DFT results

beta-NaFeO2-type zinc germanium nitride by a hybrid's calculation of manganese's light (HSE06 ΔSCF on r²SCAN+U's structure, scaled to measurement) => Mn²⁺ emission energy 2.09 eV
orthorhombic MgB₂C₂ (Pbcm) by HSE => calculated minimum direct energy gap 1.76 eV
monoclinic beryllium sulfide (P2₁) by r²SCAN => average volume per atom 15 Å³ per atom
cubic copper tantalum telluride (P4̄3m) by r²SCAN => modulus of rigidity (G) 23 GPa, Young's modulus 56 GPa